DFT results

Mo1 Si4 Zr1 in P2, #3, (010) plane strained biaxially by +0.8%; PBEsol; DOS near EF (about ±0.4 eV) 0.291 states/eV per atom; strain energy Es 2.106 meV atom⁻¹; average of the two in-plane principal stresses (tension taken as positive) 2.958 GPa
Au1 La1 in Cmcm, #63; r²SCAN; lowest zone-centre optic mode frequency (negative when imaginary) 59.49 1/cm
Ag2 Cu1 O3 in C2/c, #15, +1.5% [100] uniaxial strain; PBEsol; distance from copper to the furthest atom in its first coordination sphere 1.913 Å; average transverse strain -0.756 %
Sn2OF2 in C2/m; rev-vdW-DF2; directionally averaged hole effective mass (harmonic mean) 0.701 m_0
AuAlSe2, sheet; RPBE (remark: doubtful); IP 5.18 eV
Cd1 Te1, (110) plane strained biaxially by -1%; PET-OMAD-S (machine-learned potential) (remark: without LO-TO splitting); highest Γ-point phonon frequency 147 1/cm; vs experimental value: unstrained Cd1 Te1 (F-43m): highest zone-centre phonon = 141 cm⁻¹ (Raman scattering)
Cr3Si in Pm-3n; MACE-MPA-0 (machine-learned potential); average volume per atom 11.4 Å³/atom; vs experimental value: volume = 11.81 Å³/atom (diffraction)
B2 MnNi; LDA; net magnetization 2.06 Bohr magnetons per atom
Au1 Cu1 Hf2 Zr2 in C2/m, #12, (010) plane strained biaxially by -4.5%; PET-OMat-S (machine-learned potential); average volume per atom 19.3 Å³/atom
Ag9 Bi1 In1 Sn1 in Amm2, #38; PBEsol; cell parameter a 4.181 Å; b-axis length 5.975 Å; c 17.81 Å; volumetric mass density 10.55 g/cm^3; mean nearest-neighbour (NN) spacing 2.904 Å; d_min(Ag–first shell) 2.877 Å
CaSn3O4, sheet, +3% biaxial strain in its plane; PET-MAD-S 1.6+D3(BJ) (machine-learned potential); strain energy Es 12.27 meV atom⁻¹; mean normal membrane stress (tension positive) 1.656 N/m
Mo1 O6 W1 in Pmm2, #25, (010) plane strained biaxially by +1.5%; PBE; average volume per atom 14.8 Å³/atom
double perovskite Ba2CdWO6 in Fm-3m; PET-OMat-S (machine-learned potential); average volume per atom 15.3 Å³/atom
C1 Hf2 N3 Ti2 in R3m, #160; TPSS; theoretical energy gap 0.00 eV
Hg2 S1 Se1 in R3m, #160, at the lattice parameters of Cd2SSe; PBEsol; mean nearest-neighbour (NN) spacing 2.552 Å; average distance from the Hg site to its 4 nearest neighbors 2.583 Å
Eu2Ru2Al in Cmce; PBE+U; max. atomic spin moment ms 6.740 Bohr magnetons
O8 Si1 Ti1 Zr2 in Cmm2, #35; r²SCAN (remark: doubtful); effective mass of electrons 1.93 m_0
Hf1 Pt1 S2 Te2, two-dimensional (2D) nanosheet, uniaxial ΔL/L0 = +1% along the in-plane direction orthogonal to a shortest lattice vector; PBEsol; cell parameter a 3.731 Å; b-axis length 6.184 Å; mean nearest-neighbour (NN) spacing 2.516 Å; distance between the outermost atomic planes 3.304 Å; distance from tellurium to the furthest atom in its first coordination sphere 2.872 Å; transverse in-plane strain ε_trans -0.082 %
Si5 Ta3 in Pmmm, #47; PBE; average volume per atom 15.5 Å³/atom
NbCo in Pm-3m; rSCAN; DOS near EF (about ±0.4 eV) 0.566 states/eV per atom; max. atomic spin moment ms 1.574 Bohr magnetons
Y2SiGeO7 in Cm, -3% uniaxial strain along [010]; HSEsol; theoretical minimum direct band gap 6.181 eV
Pb1 Se2 Zn1 in R3m, #160, at the lattice parameters of PbCdSe2; LDA; effective mass of electrons 0.24 m_0
La2 Pb1 in P6_3/mmc, #194; PBE; theoretical energy gap 0.00 eV
As1 Ga1 in Pa-3, #205, at the lattice parameters of InAs; LDA (remark: doubtful: the k-mesh, or the interpolation on it, may be too coarse); polycrystalline P-wave velocity 3.432 km/s; transverse acoustic velocity vT in polycrystalline form 2.218 km/s; ΘD (elastic) 249.0 K; vs experimental value: unstrained As1 Ga1 (F-43m): longitudinal speed of sound = 5.24 km/s, transverse speed of sound = 3.35 km/s (300 K); unstrained As1 Ga1 (zincblende, F-43m): Debye temperature = 344 K (300 K)
InGa4AlN6 in P3m1; GFN1-xTB (tight binding) (remark: without LO-TO splitting); highest Γ-point phonon frequency 518 1/cm
Ag1 Al1 in Pm, #6, (001) plane strained biaxially by +3%; PET-OMAD-S (machine-learned potential); average volume per atom 16.5 Å³/atom; vs experimental value: unstrained Ag1 Al1 (R-3m): volume = 17.18 Å³/atom (diffraction)
Fe2 Ni1 in Cmcm, #63; MEAM (force field) (remark: doubtful: it relaxed to a cell whose proportions differ from the given one's by over 8%); average volume per atom 11.6 Å³/atom
Co1 Si1 in Pnma, #62; AM05; net magnetization 0.00 Bohr magnetons per atom
Al1 Ga3 H4 Si4 Sr4 in P3m1, #156; MACE-MPA-0 (machine-learned potential) (remark: without LO-TO splitting); highest Γ-point phonon frequency 1204 1/cm
3R-WS2 in R3m, +2.4% shear strain between [1-100] and [0001]; PET-OMAD-S+D3(BJ) (machine-learned potential) (remark: without LO-TO splitting); highest Γ-point phonon frequency 434 1/cm; vs experimental value: WS2 (P63/mmc): highest zone-centre phonon = 438 cm⁻¹ (at 300 K, by infrared reflectance, on a pressed pellet)
AgAlSSe in Cc; mBJ; effective mass of electrons 0.25 m_0
As1 Mn1 in Pnma, #62; MS2 (remark: doubtful: it includes the strain energy of another functional's geometry); ΔEf -0.34 eV atom⁻¹; vs experimental value: As1 Mn1 (P63/mmc): formation enthalpy = -13.7 kcal/mol (298 K)